Simulation summary

crystal, symmetry, case, theory, calculated lowest direct band-gap energy E_dir [eV], measured
(11-20) 2H-AgCoO2 surface, "P63/mmc, hexagonal", 7.2 Å thick layer, HSEsol, 1.893, -
Sn2SSe, P21/m, -, LAK, 1.350, -
HfTiO4, Pmc21, "(110) surface, 3.6 Å film", LDA, 3.724, -
(11-20) trigonal MgCdZnTe3 surface, "P3m1, trigonal", 9.1 Å thick layer, HSE06@PBE, 2.474, -
α-PbO2-type GeO2, Pbcn, "(100) surface, 8.8 Å film", rSCAN, 2.206, "bulk GeO2 (rutile, P42/mnm): band gap 4.68 eV (10 K, optical absorption)"
(010) orthorhombic GaAlN2 surface, "Pmc21, orthorhombic", 16.3 Å thick layer, PBE0@PBE, 4.461, -
Janus SnSSe, "P3m1, trigonal", "isolated sheet, layer count 2", PBE+D3(BJ), 1.180, -
2H beta-GaSe, -, "isolated sheet, layer count 2", PBE+D3, 1.575, "bulk GaSe (P63/mmc): smallest direct gap 1.97 eV (powder, diffuse reflectance)"
monoclinic Mo3S4Se2, "Cm, monoclinic", -, PBE+D3(BJ), 1.126, -
(10-10) trigonal MgSn2Br6 surface, "P-31m, trigonal", 18.2 Å thick layer, LDA, 1.925, -
C40 WSi2, -, -, HSE06, 1.175, -
BiSbSeTe2, R3m, "sheet, 1 layer", HSE06@PBE, 1.444, -
(010) orthorhombic Ga2AlAs3 surface, "Imm2, orthorhombic", 6.0 Å thick layer, PBE+D3(BJ), 0.767, -
V2O5, -, "(010)-oriented slab, thickness ≈ 12 Å", HSE06, 3.069, -
SrCd2P2, -, "(0001) film, about 15 Å thick (on the ordered crystal's own axes), with Mg for the outermost Cd", HSE06@PBE, 1.818, -
(100) β-Ag2Se surface, -, 4.5 Å thick layer, LDA, 1.398, bulk Ag2Se (P212121): band gap 0.15 eV
monoclinic W2SeTe3, "C2/m, monoclinic", -, HSE06@PBE, 1.460, -
rhombohedral ZnInAlO4, "R3m, rhombohedral", -, HSE03, 3.227, -
(010) orthorhombic Li2TaNbO6 surface, "Amm2, orthorhombic", 9.8 Å thick layer, HSE06@PBE, 5.102, -
(0001) hexagonal Ti3Se4 surface, "P63/m, hexagonal", 5.3 Å thick layer, PBE, 0.189, -
(001) monoclinic Ag2CO3 surface, -, 9.8 Å thick layer, HSE06@PBE, 2.617, -
SiO2, -, "(0001)-oriented slab, thickness ≈ 7 Å", PBE, 3.515, -
(010) orthorhombic SnSiO4 surface, "Cmmm, orthorhombic", 9.7 Å thick layer, PBE, 1.398, -
(10-10) cinnabar-type HgTe surface, -, 13.7 Å thick layer, HSE06@PBE, 1.264, bulk HgTe (F-43m): band gap 0.0 eV (300 K)